Computed values

| crystal | space group | system | expt. | functional | remark | result |
|---|---|---|---|---|---|---|
| tetragonal lanthanum dicarbide | - | (110) slab, slab thickness = 11.2 Å | - | DFT-LDA | - | near-Fermi-level density of states (DOS, window half-width ≈ 0.2 eV) 0.316 states/eV per atom |
| S2 Se2 Ta1 W1 | P-6m2 | point defect N(S), substituted fraction x = 1/8 | - | PBE+D3(BJ) | - | lattice parameter a 3.270 Å; lattice constant c 12.39 Å; average distance from the impurity site to the 3 nearest atoms 2.037 Å; relative change in volume per atom -1.034 % |
| Mo2 P4 Ta1 W1 | Amm2 | point defect V(Mo)⁰ (site 1 of 2), periodic cell with 24 atoms | - | DFT (PBEsol) | - | mean outward relaxation of the nearest neighbours around the defect -0.076 Å; maximum host-atom displacement 0.089 Å |
| Bi2 Mn1 S4 | R-3m | sheet, 1-layer slab | - | WC | - | highest spin magnetic moment among all atomic sites 4.352 μB |
| B1 Nb1 S4 | I41/amd | - | - | MACE-MPA-0 (machine-learned potential) | - | compression modulus 97 GPa |
| FeB4 (iron tetraboride) | Pnnm | point defect C(B) (7-fold site), 12.5% C substitution | - | r2SCAN meta-GGA | - | near-Fermi-level density of states (DOS, window half-width ≈ 0.4 eV) 0.406 states/eV per atom |
| As1 Nb2 P1 | Pc | (010) slab, slab thickness = 14.3 Å | - | HSEsol | doubtful: the step to a band edge, which was taken from another method's bands, may not hold here | calculated direct band gap 0.272 eV |
| Hf1 Ti1 W4 | F-43m | - | - | revPBE | - | near-Fermi-level density of states (DOS, window half-width ≈ 0.4 eV) 0.476 states/eV per atom |
| Hf3 P2 | Pnma | point defect W(Hf) (site 1 of 3), substituted fraction x = 1/24 | - | DFT (PBEsol) | - | substitutional energy 1.99 eV |
| Co2 Ni1 Pt1 | Cmmm | - | - | DFT (PBEsol) | - | magnetic moment 1.11 μB/atom |
| Nb2O5 | Pmmn | - | Nb2O5 (orthorhombic T-phase, Pbam): band gap 3.42 eV (powder, UV-vis spectroscopy) | HSE06@PBE | - | calculated direct band gap 4.789 eV |
| K3NbSe4 | R3c | - | - | DFT (PBE) | - | hole conductivity effective mass (directional harmonic mean) 1.140 m₀ |
| B20 NiSi | P213 | (001) surface, 8.9 Å film | - | DFT (PBE) | doubtful: it includes the strain energy of another functional's geometry | surface energy 0.78 J m⁻² |
| Ta2 W1 | P4/mmm | point defect W(Ta)⁰ (next to 8 Ta), 24-atom host supercell, W-rich regime | - | DFT (PBE) | - | ΔEf -0.23 eV |
| Ga1 Li1 Mg2 | Fm-3m | - | a = 6.569 Å (diffraction) | DFT-LDA | - | lattice parameter a 6.513 Å |
| Ga2 Se1 Te1 | P63mc | sheet, 3L | - | SCAN | - | hole conductivity effective mass (directional harmonic mean) 0.213 m₀ |
| Al2 Cu1 | P-3m1 | (10-10) slab, slab thickness = 7.4 Å | - | EAM (force field) | - | surface energy 1.28 J m⁻² |
| NiAs-type platinum monobismuthide | P63/mmc | (11-20) slab, slab thickness = 8.7 Å | bulk PtBi (B8_1, P63/mmc): band gap 0 eV (a metal, no gap) | DFT (PBEsol) | - | calculated bandgap energy 0.00 eV |
| Mg3Sb2 (magnesium antimonide) | P-3m1 | point defect Cu(i)⁰, biaxially strained by -1.5% in the (0001) plane, supercell of 45 atoms, magnesium-rich | - | DFT-LDA | doubtful: it includes the strain energy of another functional's geometry | ΔEf 0.93 eV |
| SnGeSSe | R3m | neutral Se interstitial, 28-atom cell, from the pure elements | - | PET-MAD-S 1.6 (machine-learned potential) | - | ΔEf 1.47 eV |
| LaCuOS (lanthanum copper oxysulfide) | P4/nmm | (100) slab, slab thickness = 4.0 Å | - | RPBE | doubtful: it includes the strain energy of another functional's geometry | surface energy 0.51 J m⁻² |
| Br4 Li1 Na3 | P-43m | - | - | HSE06@PBE | - | calculated bandgap energy 5.35 eV |
| alpha-gallium oxide | - | - | band gap 5.1 eV (α, corundum) | HSE06@PBE | - | calculated bandgap energy 4.41 eV |
| Au1 Cu1 Sn2 | R3 | point defect Zn(Au) (site 1 of 3), substituted fraction x = 1/6 | - | r²SCAN+rVV10 | - | near-Fermi-level density of states (DOS, window half-width ≈ 0.4 eV) 0.326 states/eV per atom |